SnZrS2Te2 (space group P-6m2, #187) was studied in LDA, where its volume equals 24 Å³/atom.
When In2O3 (R-3c) is measured, the volume is 12.61 Å³/atom (diffraction). In2O3 (space group P-3m1, #164) was studied in PBEsol, where its volume equals 12 Å³/atom.
Within PBE, PdCu3InBi (space group P-6m2) is found to have a volume of 18 Å³/atom.
Within PBE, ordered W0.75Mo0.25Fe2 (space group P3m1, #156) (remark: doubtful) is found to have a volume of 12 Å³/atom.
Hf6ZrTaN8 (space group Fmm2, #42) (under biaxial strain of +3% in the (100) plane) was studied in MACE-MPA-0 (machine-learned potential), where its volume equals 12 Å³/atom.
Sb2CO5 (space group Imm2, #44) was studied in SevenNet-l3i5+D3(BJ) (machine-learned potential), where its volume equals 13 Å³/atom.
Pt3NiAl4 (space group R3, #146) (under biaxial strain of -0.5% in the (0001) plane) was studied in r2SCAN, where its volume equals 14 Å³/atom.
TaVN2 (space group Pmm2) was studied in r2SCAN, where its volume equals 10 Å³/atom.
Within MACE-MPA-0 (machine-learned potential), Li3BIn (space group Pm-3m, #221) is found to have a volume of 16 Å³/atom.
Within GFN1-xTB (tight binding), CSi3 (space group P-4m2, #115) (3 GPa) is found to have a volume of 16 Å³/atom.
Experimentally, unstrained V3B4 (Immm) has a volume of 8.62 Å³/atom (295 K, diffraction). V3B4 (space group Immm) (-2% biaxial strain in the (010) plane) was studied in r2SCAN, where its volume equals 8 Å³/atom.
Experimentally, Fe3Sn (P63/mmc) has a volume of 13.98 Å³/atom (diffraction). D019 Fe3Sn (antiferromagnetic order between adjacent (0001) planes) was studied in PBE, where its volume equals 14 Å³/atom.
Sr2TiSnO6 (space group I4/m) (+1% uniaxial strain along [001]) was studied in PET-OMAD-S (machine-learned potential), where its volume equals 13 Å³/atom.
Measurements on unstrained HfO2 (P21/c) find a volume of 11.53 Å³/atom (diffraction). Within rev-vdW-DF2, HfO2 (space group P42/nmc, #137) (under biaxial strain of +4.5% in the (001) plane) is found to have a volume of 12 Å³/atom.
Within SevenNet-l3i5+D3(BJ) (machine-learned potential), SrSbSe2F (space group P4/nmm, #129) (under biaxial strain of -1.2% in the (001) plane) is found to have a volume of 23 Å³/atom.
MgZn2O3 (space group P3m1) (at 2 GPa) was studied in PBE, where its volume equals 12 Å³/atom.
Within PBEsol, PbMg3S4 (space group R3m, #160) (6 GPa) is found to have a volume of 23 Å³/atom.
Within PBE, Cu2Ag5In3 (space group Pm, #6) (under biaxial strain of -1.5% in the (001) plane) is found to have a volume of 19 Å³/atom.
ordered Hf0.25Zr0.75Se2 (space group P-3m1, #164) (under biaxial strain of +0.5% in the (0001) plane) was studied in MACE-MPA-0+D3(BJ) (machine-learned potential), where its volume equals 25 Å³/atom.
Within PW91, RuAl2 (space group P4/mmm) is found to have a volume of 17 Å³/atom.
Tl2Ga2Se3Te (space group P3m1) was studied in rev-vdW-DF2, where its volume equals 29 Å³/atom.
Within PBEsol, Au3PTe4 (space group I-42m, #121) is found to have a volume of 29 Å³/atom.
Experimentally, NbAs (I41md) has a volume of 17.39 Å³/atom (diffraction). Within PBE, NbAs (space group Fm-3m, #225) is found to have a volume of 19 Å³/atom.
LaTiAl2O6 (space group I-42m) (at 1.5 GPa) was studied in PBE, where its volume equals 10 Å³/atom.
When unstrained CoFe (Pm-3m) is measured, the volume is 11.66 Å³/atom (diffraction). Within PBE, CoFe (space group P-6m2, #187) (under biaxial strain of -1.5% in the (0001) plane) is found to have a volume of 11 Å³/atom.
Zr2NbWC4 (space group C2/m) (+1.2% uniaxial strain along [100]) was studied in PBEsol, where its volume equals 12 Å³/atom.
Within PBE, LaOH (space group Fddd) (at 9 GPa) is found to have a volume of 16 Å³/atom.
In the lab, ZrC (Fm-3m) at ambient pressure shows a volume of 12.98 Å³/atom (298 K, diffraction). Within PBEsol, rock-salt ZrC (space group Fm-3m) (at 5 GPa) is found to have a volume of 12 Å³/atom.
TaNbSb2 (space group Imm2) was studied in PBEsol, where its volume equals 21 Å³/atom.
L12 Cu3Ag (under biaxial strain of +1% in the (001) plane) was studied in PBEsol, where its volume equals 13 Å³/atom.
GaAl2PAs2 (space group Cm, #8) was studied in PBE, where its volume equals 23 Å³/atom.
Within MACE-MPA-0 (machine-learned potential), Mg3CdZn2O6 (space group Cm, #8) is found to have a volume of 13 Å³/atom.